First-principles data

| compound | space group | system | functional | remark | result | experiment |
|---|---|---|---|---|---|---|
| BaCo2Si2 | I4/mmm | - | MACE-MPA-0 (machine-learned potential) | - | c44 49.66 GPa; νH 0.282; longitudinal wave velocity of the polycrystalline aggregate 4.995 km s⁻¹; speed of sound (shear waves, polycrystal) 2.754 km s⁻¹; Debye temperature from elastic constants 340.9 K | - |
| Ru2PdNiSiGe3 | No. 8 | - | r2SCAN meta-GGA | - | cell volume per atom 14.4 Å³/atom | - |
| Cr4GeSe8 | No. 166 | - | GGA-PBEsol | - | electronic density of states near the Fermi level (within about 0.4 eV) 0.504 states/eV per atom; spin polarization near the Fermi level 82.58 %; maximum local spin moment 2.833 μ_B | - |
| ZnTe (zinc telluride) | No. 136 | (1 0 0) surface plane, 18.5 Å thick | GGA-PBEsol | - | γ_surf 0.20 J/m^2 | ZnTe (F-43m): surface energy 0.56 J/m² ((110) face, fracture energy, fracture experiments) |
| CuHgCo2S4 (copper mercury cobalt sulfide) | No. 10 | - | GGA-PBEsol | - | electronic density of states near the Fermi level (within about 0.4 eV) 0.402 states/eV per atom; mixing enthalpy with respect to R-3m HgCoS2 and R-3m CuCoS2 23.95 meV/atom | - |
| Ti2In2N (titanium indium nitride) | No. 166 | - | GGA-PBEsol | without LO-TO splitting | highest optical phonon frequency at Γ 590 cm^-1 | - |
| LaIrGe (lanthanum iridium germanide) | No. 198 | (0 0 1) surface plane, 12.9 Å thick | HSE06 hybrid DFT | doubtful: it includes the strain energy of another functional's geometry | γ_surf 1.36 J/m^2 | - |
| Pb8SSe6Te | No. 65 | Te_{Pb}^0 (next to 6 Se), 32-atom host supercell | r2SCAN meta-GGA | - | avg. 1NN radial relaxation around the defect (+ outward, − inward) -0.004 Å; maximum host-atom displacement 0.236 Å | - |
| In4Ga4P3As5 | No. 6 | Si_{As} (site 3 of 5), substitution level 1/10 | r2SCAN meta-GGA | doubtful | substitutional energy 1.66 eV | - |
| PtCu6 intermetallic | No. 166 | V_{Pt}^0, Cu-rich limit, 28-atom supercell | GGA-PBEsol | - | defect formation energy 1.16 eV | - |
| Ba2ZrTiO6 | Fm-3m | Nb substituting for Zr, 1 in 4 | r2SCAN meta-GGA | - | calculated maximum gap around the Fermi energy 2.575 eV; calculated ε(lowest unoccupied) − ε(highest occupied) 0.000 eV | undoped Ba2ZrTiO6 (alloy, Pm-3m): band gap 3.3 eV (diffuse reflectance) |
| HgZn2S2Se | No. 160 | (11-20) surface plane, 5.9 Å thick | r2SCAN+D3(BJ) | - | γ_surf 0.44 J/m^2 | - |